compound; symmetry; system; measured; theory; mean atomic volume [Å3/atom]
TiMoN2; P-6; -; -; DFT-r2SCAN; 11
VTa2N3; #174; -; -; vdW-DF2; 12
MoPC; Pmm2; -; -; DFT-PBE; 13
Pb6S5Se; #12; (001)-plane biaxial strain: -1.5%; -; DFT-r2SCAN; 27
NbSc2SrO6; #155; -; -; DFT-PBEsol; 13
MoC2; #180; -; -; PET-MAD-S 1.6 (machine-learned potential); 9
ordered Ta0.5Nb0.5Sb; #44; (100)-plane biaxial strain: +1.6%; -; PET-OMAD-S (machine-learned potential); 21
IrTa2; #140; -; -; DFT-PBE; 18
TiAl2Ba3O8; #8; (001)-plane biaxial strain: +0.5%; -; DFT-PBEsol; 15
Cu2AgSb; #166; under 4.5 GPa; -; PET-OMat-S (machine-learned potential); 16
ScGa2AlN4; P3m1; at 16 GPa; -; PET-OMAD-S (machine-learned potential); 11
TiZr2S6; #164; -; -; MACE-MPA-0 (machine-learned potential); 18
Al2CuAg2; #71; (001)-plane biaxial strain: -0.5%; -; DFT-PBE; 16
ordered Si0.5Ge0.5; #160; -; -; PET-MAD-S 1.6 (machine-learned potential); 21
Al2SbAs; P-4m2; -; -; DFT-PBE; 27
Ti2HfN3; #10; -; -; DFT-PBE; 10
ordered Hf0.4Zr0.6Se2; #12; -; -; PET-OMAD-S (machine-learned potential); 21
Zn3V; #221; -; volume = 14.24 Å³/atom (diffraction); MACE-MPA-0 (machine-learned potential); 14
HfTiSi4; F222; -; -; PET-OMat-S (machine-learned potential); 15
ordered AlSb0.75P0.25; #215; uniaxially strained by +2% along [111]; -; WC; 28
Ge2Bi2Te5; #8; (100)-plane biaxial strain: -2%; -; DFT-PBEsol; 32
Bi2Ba2O5; #14; (001)-plane biaxial strain: +2.4%; -; DFT-r2SCAN; 19
SnHg2CaO5; #156; -; -; r2SCAN+D3(BJ); 13
stishovite (SiO2); #136; -; volume = 7.76 Å³/atom (diffraction); PET-MAD-S 1.6 (machine-learned potential); 8
In3GaSe4; I422; -2.4% biaxial strain in the (110) plane; -; DFT-PBE; 27
Al3NP2; P3m1; -3% biaxial strain in the (0001) plane; -; DFT-r2SCAN; 16
Ni2PrBGe; #63; -; -; DFT-PBE; 15
BGaAlP3; #44; -; -; MACE-MPA-0 (machine-learned potential); 17
BaCaZn2Ge2; P-6m2; -; -; MACE-MPA-0 (machine-learned potential); 25
PtGe; #198; -; PtGe (Pnma): volume = 16.08 Å³/atom (diffraction); DFT-PBE; 17
β-quartz GeO2; #180; under 6 GPa; GeO2 (P42/mnm) at ambient pressure: volume = 9.21 Å³/atom (diffraction); DFT (LDA); 15
spinel Al2HgS4; -; -; Al2HgS4 (I-4): volume = 22.07 Å³/atom (diffraction); DFT-PBEsol; 19